DFT results

With optB88-vdW, we obtain for orthorhombic potassium cobalt telluride (K<sub>2</sub>CoTe<sub>2</sub>) (Ibam) (in the ferromagnetic phase) a net magnetic moment μ of 0.6 μB/atom.
With PBEsol, we obtain for rhombohedral zirconium vanadium oxide (ZrV<sub>3</sub>O<sub>6</sub>) (R-3) (keeping the ZrNb<sub>3</sub>O<sub>6</sub> lattice) (remark: doubtful: the run may have ended in a false, metastable or unconverged electronic or spin state) a net magnetic moment μ of 0.6 μB/atom.
With PBEsol, we obtain for orthorhombic Mn-Pt compound MnPt<sub>5</sub> (Cmmm) a net magnetic moment μ of 0.8 μB/atom.
With LDA, we obtain for monoclinic chromium gallium selenide (CrGaSe<sub>3</sub>) (P2<sub>1</sub>/m) (in the ferromagnetic phase) a net magnetic moment μ of 0.6 μB/atom.
Calculations on HfZrCo4 (P-3m1) with OFR2 yield a net magnetic moment μ of 0.5 μB/atom.
Calculations on tetragonal Ti-Fe-Zn compound TiFe<sub>2</sub>Zn (P4/mmm) (keeping the TiFe<sub>2</sub>Cd lattice) with LDA (remark: doubtful) yield a net magnetic moment μ of 0.7 μB/atom.
With HSE06, we obtain for Ni7Pt2 (P-62m) (remark: doubtful: the cell isn't fully relaxed) a net magnetic moment μ of 0.8 μB/atom.
With mTASK, we obtain for tetragonal cesium manganese oxide (Cs<sub>3</sub>MnO<sub>4</sub>) (I-42m) a net magnetic moment μ of 0.2 μB/atom.
With r2SCAN, we obtain for tetragonal iron cobalt chromium oxide (Fe<sub>3</sub>CoCr<sub>8</sub>O<sub>16</sub>) (P-4m2) a net magnetic moment μ of 0.3 μB/atom.
With PBEsol, we obtain for CoPd2 (Immm) (+2.25% biaxial strain in the (001) plane, other dimensions held) a net magnetic moment μ of 0.9 μB/atom.
Calculations on rhombohedral NpB<sub>2</sub>C (R-3m) with MVS yield a net magnetic moment μ of 0.8 μB/atom.
With HISS, we obtain for orthorhombic lithium iron arsenide (Li<sub>4</sub>FeAs<sub>2</sub>) (Immm) a net magnetic moment μ of 0.5 μB/atom.
Calculations on VNbO4 (P21/m) with LDA yield a net magnetic moment μ of 0.3 μB/atom.
With r2SCAN, we obtain for trigonal lithium magnesium cobalt oxide (Li<sub>9</sub>Mg<sub>2</sub>CoO<sub>3</sub>) (P-3m1) (remark: doubtful: the run may have ended in a false, metastable or unconverged electronic or spin state) a net magnetic moment μ of 0.0 μB/atom.
Calculations on Heusler MnCo<sub>2</sub>Si (+1.2% (001) biaxial strain) with PBEsol+SOC yield a net magnetic moment μ of 1.2 μB/atom. Measurements on unstrained MnCo2Si (L2_1 Heusler, Fm-3m) find a saturation moment per atom of 1.242 μB (5 K, SQUID magnetometry).
Calculations on Cu2Sb-type manganese aluminum germanide (P4/nmm) (under uniaxial strain of +0.5% in the [100] direction) with PBEsol yield a net magnetic moment μ of 0.6 μB/atom. In experiments on unstrained MnAlGe (Cu2Sb type, P4/nmm), the saturation moment per atom is 0.567 μB (spontaneous moment).